* W$_{3}$Mn$_{3}$B$_{4}$ [Amm2, no. 38], +1% uniaxial strain along [001]: DFT (PBEsol) a 3.129 Å, b-axis lattice constant 8.024 Å, unit-cell edge length c 7.994 Å, crystal density 12.57 g/cm3, mean nearest-neighbour distance 2.096 Å, min. W–1NN distance 2.300 Å
* InGa$_{3}$AlAs$_{5}$ [Imm2, no. 44], Imm2 order with 20% unlike pairs: DFT (PBEsol) energy relative to the Imm2 ordering with 40% unlike pairs -2.287 meV per atom
* Hf$_{3}$ZrO$_{8}$ [C2/c, no. 15]: RPBE (remark: doubtful: it includes the strain energy of another functional's geometry) energy relative to the ordered P-4m2 structure 0.344 meV per atom
* GaAl$_{6}$P$_{7}$ [Cm, no. 8], -2% biaxial strain in the (010) plane: DFT (PBEsol) cell volume per atom 19.9 Å3/atom
* Ru$_{2}$Co$_{3}$Cu$_{5}$ [P-6m2, no. 187]: DFT (PBE) density of electronic states g(E) within roughly 0.2 eV on either side of the Fermi level 0.829 states/eV per atom, near-E$_{F}$ spin polarization -14.70 %, largest on-site spin moment 1.427 μ_B
* Mg [Im-3m]: DFT (PBE) density of electronic states g(E) within roughly 0.2 eV on either side of the Fermi level 0.430 states/eV per atom, E − E$_{hcp}$ 31.06 meV per atom
* ZnO (zinc(II) oxide) [P6$_{3}$mc, no. 186]: RPBE (remark: doubtful: it includes the strain energy of another functional's geometry) heat of formation -1.27 eV/atom [measured: ZnO (hexagonal, P63mc): formation enthalpy -83.36 kcal/mol (298 K)]
* Cu3Se2 [P-421m], +2% biaxial strain in the (001) plane: r2SCAN meta-GGA cell volume per atom 17.6 Å3/atom [measured: unstrained Cu3Se2 (P-421m): volume 17.54 Å³/atom (diffraction)]
* NbTa$_{2}$ [P-3m1, no. 164]: DFT (PBEsol) (remark: without LO-TO splitting) highest phonon wavenumber at q = 0 (without LO–TO splitting) 203 1/cm
* PtNi$_{3}$GeSi$_{3}$ [Pm, no. 6]: rVV10 cell volume per atom 13.8 Å3/atom
* NaMgAs [P4/nmm, no. 129], at 0.5 GPa: DFT (PBEsol) min. optical phonon freq. at Γ (imag. as negative) 89.78 1/cm
* CsCdSb [P4/nmm]: vdW-DF-cx incompressibility 21 GPa
* SiGe [Pmna, no. 53]: DFT (PBEsol) (remark: without LO-TO splitting) highest phonon wavenumber at q = 0 (without LO–TO splitting) 488 1/cm [measured: Si0.5Ge0.5 (diamond-type random alloy, Fd-3m): highest zone-centre phonon 490 cm⁻¹ (film, 300 K, Raman scattering)]
* HfSiO$_{4}$ (hafnium orthosilicate) [I4$_{1}$md, no. 109], at 20 GPa: PET-OMAD-S+D3(BJ) (machine-learned potential) cell volume per atom 9.3 Å3/atom [measured: HfSiO4 (I41/amd) at ambient pressure: volume 10.73 Å³/atom (diffraction)]
* Ca$_{2}$Sb [I4/mmm, no. 139]: PET-MAD-S 1.6 (machine-learned potential) cell volume per atom 31.3 Å3/atom [measured: Ca2Sb (I4mm): volume 30.04 Å³/atom (diffraction)]
* As [Cmce], +1.5% uniaxial strain along [001]: LDA (VWN) density of electronic states g(E) within roughly 0.2 eV on either side of the Fermi level 0.081 states/eV per atom
* TaW [Cmmm, no. 65], -3% uniaxial strain along [010]: r2SCAN meta-GGA density of electronic states g(E) within roughly 0.2 eV on either side of the Fermi level 0.755 states/eV per atom, average v$_{F}$ 6.333 10⁵ m/s, E$_{strain}$ 8.083 meV per atom, uniaxial tensile stress (negative in compression) -5.191 GPa
* Zn$_{2}$SbBr [R-3m, no. 166]: DFT (PBEsol) calculated E$_{gap}$ 0.00 eV
* BiGa4AlN6 [P3m1]: PET-MAD-S 1.6 (machine-learned potential) cell volume per atom 12.5 Å3/atom
* NaSr2NbS6 [Fm-3m]: DFT (PBEsol) density of electronic states g(E) within roughly 0.2 eV on either side of the Fermi level 0.788 states/eV per atom
* CdZnCl$_{2}$Br$_{2}$ [Cm, no. 8], +3% biaxial strain in the (100) plane: PET-MAD-S 1.6+D3(BJ) (machine-learned potential) cell volume per atom 25.9 Å3/atom
* GeSi$_{3}$O$_{8}$ [P3, no. 143], -1.5% biaxial strain in the (0001) plane: DFT (PBEsol) directionally averaged hole effective mass (harmonic mean) 1.787 m_0
* beta-germanium(IV) nitride [P6$_{3}$/m, no. 176], started as P63: HSE06@PBE calculated E$_{gap}$ 3.63 eV
* HfSnSe$_{2}$Te$_{2}$, atomically thin sheet: MS2 density of electronic states g(E) within roughly 0.2 eV on either side of the Fermi level 0.239 states/eV per atom